When W$_{2}$Co$_{2}$CuAl$_{3}$ in Pmmm, No. 47 (at 8 GPa) is calculated with DFT (PBE), the average DOS within approximately ±0.2 eV of the Fermi level is 0.739 states/eV per atom. When Zr$_{4}$SiC in Imma, No. 74 (under biaxial strain of -0.8% in the (001) plane) is calculated with DFT (PBEsol), the average DOS within approximately ±0.4 eV of the Fermi level is 0.666 states/eV per atom, the strain-induced change in total energy is 0.972 meV atom⁻¹ and the half-trace of the in-plane stress tensor (compression negative) is -0.879 GPa. When InGaPAs in R3m is calculated with GFN1-xTB (tight binding), the lowest Γ-point phonon frequency excluding acoustic modes (imaginary reported as negative) is 34.79 1/cm. When Ta$_{2}$WCrN$_{2}$ in P4mm, No. 99 is calculated with DFT (PBE), the average DOS within approximately ±0.2 eV of the Fermi level is 0.283 states/eV per atom. When MnZr$_{2}$Al in Fm-3m, No. 225 is calculated with DFT (PBE), the average DOS within approximately ±0.2 eV of the Fermi level is 0.474 states/eV per atom, the average electron speed at the Fermi level is 2.571 10⁵ m/s, the spin polarisation of the electronic states near the Fermi level is -3.77 % and the maximum atom-resolved spin moment is 0.243 μ_B. When TiTaAl$_{4}$ in Amm2, No. 38 is calculated with vdW-DF-C09 (remark: doubtful: it includes the strain energy of another functional's geometry), the E$_{f}$ is -0.32 eV atom⁻¹. When TaMoGeSi$_{3}$ in P4mm, No. 99 is calculated with PET-OMat-S (machine-learned potential), the lowest Γ-point phonon frequency excluding acoustic modes (imaginary reported as negative) is 137.5 1/cm. We ran DFT (r2SCAN) on rock-salt ZrN in Fm-3m and found that its average DOS within approximately ±0.2 eV of the Fermi level is 0.327 states/eV per atom, its average electron speed at the Fermi level is 10.39 10⁵ m/s, its free-carrier plasma energy averaged over all directions is 8.903 eV and its ⟨ρλ⟩ (orientational average) is 6.694 10⁻¹⁶ Ω m². As measured, ZrN (Fm-3m) has a plasma energy of 8.07 eV (at room temperature, by spectroscopic ellipsometry, on an epitaxial film). When HfTiGe$_{2}$Si$_{2}$ in F222, No. 22 is calculated with DFT-LDA, the average DOS within approximately ±0.2 eV of the Fermi level is 0.342 states/eV per atom. We ran hybrid DFT (HSE06) on Ba$_{2}$TiPbO$_{6}$ in Amm2, No. 38 and found that its calculated band gap E$_{g}$ is 1.65 eV. We ran HSE06@PBE on ZnGeO$_{2}$ in C2/m, No. 12 (at 6 GPa) and found that its calculated minimum direct energy gap is 2.776 eV. We ran hybrid DFT (HSE06) on Ba2Zn3As2O2 in I4/mmm (on the lattice of Sr2Zn3As2O2) and found that its calculated minimum direct energy gap is 1.038 eV. When LuZn$_{3}$PAs$_{2}$ in P-6m2, No. 187 (+1% strain along [0001], no Poisson relaxation) is calculated with PBE0@PBE, the calculated minimum direct energy gap is 2.376 eV. When SiGe in C2/c is calculated with PET-OMat-S (machine-learned potential), the average volume per atom is 21.9 Å^3/atom. We ran DFT (PBEsol) on SnTiSi$_{2}$O$_{8}$ in I-4m2, No. 119 and found that its Θ$_{D}$ (elastic) is 692.9 K. We ran DFT-LDA on LiBSe2 in P3m1 (+3% biaxial strain in the (0001) plane, other dimensions held) and found that its nearest-neighbor distance averaged over all atoms is 2.104 Å, its shortest Se–neighbor distance in the first coordination shell is 1.899 Å and its maximum distance from Se to its first-shell neighbors is 2.266 Å. When Fe$_{2}$Co$_{2}$Pd in I4mm, No. 107 is calculated with EAM (force field) (remark: doubtful: it relaxed to a cell whose proportions differ from the given one's by over 8%), the average volume per atom is 12.0 Å^3/atom. When Hf9Mn4B in P63/mmc is calculated with DFT (PBE), the lattice parameter a is 8.230 Å and the c-axis length is 8.296 Å. We ran DFT (PBEsol) on Sr5Bi3 in P63/mcm (+2.25% uniaxial strain along [1-100]) and found that its lattice parameter a is 9.794 Å, its c-axis length is 7.363 Å, its mass per unit volume is 5.861 g/cm³, its nearest-neighbor distance averaged over all atoms is 3.362 Å, its shortest Bi–neighbor distance in the first coordination shell is 3.307 Å and its maximum distance from Bi to its first-shell neighbors is 4.267 Å. When unstrained Sr5Bi3 (Mn5Si3 type, P63/mcm) is measured, a = 9.63, c = 7.63 Å (X-ray diffraction) and the density is 5.77 g/cm³ (X-ray diffraction). We ran EAM (force field) on bcc elemental iron in Im-3m, No. 229 ([001] axis strained uniaxially by +1.2%) and found that its strain-induced change in total energy is 0.724 meV atom⁻¹ and its tension-positive uniaxial stress is 1.696 GPa. When Be$_{2}$AlN$_{2}$Cl in P-6m2, No. 187 is calculated with DFT (PBEsol) (remark: doubtful), the directional harmonic mean hole mass ⟨1/m$_{h}$*⟩⁻¹ is 0.718 m0. We ran DFT (r2SCAN) on WCrP2Cl2 in P-6m2 (remark: doubtful: it includes the strain energy of another functional's geometry) and found that its E$_{f}$ is 0.10 eV atom⁻¹. When Cs$_{2}$Pb$_{2}$Cl$_{3}$IBr$_{2}$ in Pmm2, No. 25 (under biaxial strain of +2% in the (001) plane) is calculated with DFT (PBEsol), the lattice parameter a is 5.688 Å, the lattice parameter b is 6.206 Å, the c-axis length is 11.51 Å, the mass per unit volume is 4.387 g/cm³, the nearest-neighbor distance averaged over all atoms is 3.085 Å and the shortest Pb–neighbor distance in the first coordination shell is 2.788 Å. When Sr$_{2}$TiNbO$_{6}$ in P4/mmm, No. 123 (under biaxial strain of +1.5% in the (001) plane) is calculated with DFT (PBE), the average DOS within approximately ±0.2 eV of the Fermi level is 0.203 states/eV per atom. We ran rev-vdW-DF2 on plumbous oxide in Pmn2$_{1}$, No. 31 and found that its mass per unit volume is 9.717 g/cm³, its nearest-neighbor distance averaged over all atoms is 2.250 Å, its lattice parameter a is 3.528 Å, its lattice parameter b is 6.056 Å and its mean distance d$_{avg}$ of the 3 nearest atoms from the Pb site is 2.358 Å. In experiments on PbO (phase not stated), the density is 9.5 g/cm³ (given as relative density). We ran PBE+U on Rb3Cr5O9 in P31m and found that its lattice parameter a is 9.025 Å and its c-axis length is 6.009 Å. When Pd2Ni5Au3B2 in F-43m is calculated with DFT (PBE), the E$_{f}$ is 0.11 eV atom⁻¹. When HfZrTi$_{2}$Se$_{8}$ in Pmm2, No. 25 is calculated with DFT (r2SCAN), the magnetization M is 0.09 μ_B/atom. When VMnN in I4$_{1}$md, No. 109 ([100] axis strained uniaxially by +1.5%) is calculated with DFT (PBE) (remark: doubtful), the average volume per atom is 10.3 Å^3/atom. When a 2D slab of stannic sulfide (biaxial strain ε$_{∥}$ = +3%) is calculated with HSE06@PBE, the electron affinity is 5.04 eV. We ran DFT (PBEsol) on Ba$_{3}$Sn$_{2}$Te$_{7}$ in I4/mmm, No. 139 and found that its lattice parameter a is 5.573 Å, its c-axis length is 27.97 Å, its mass per unit volume is 5.896 g/cm³, its nearest-neighbor distance averaged over all atoms is 3.014 Å, its shortest Te–neighbor distance in the first coordination shell is 2.737 Å and its maximum distance from Te to its first-shell neighbors is 3.132 Å. We ran DFT (r2SCAN) on paraelectric LiNbO3 in R-3c and found that its calculated minimum direct energy gap is 2.955 eV. In experiments on LiNbO3 (R3c), the smallest direct gap is 4.3 eV (single crystal, 298 K, direct transition).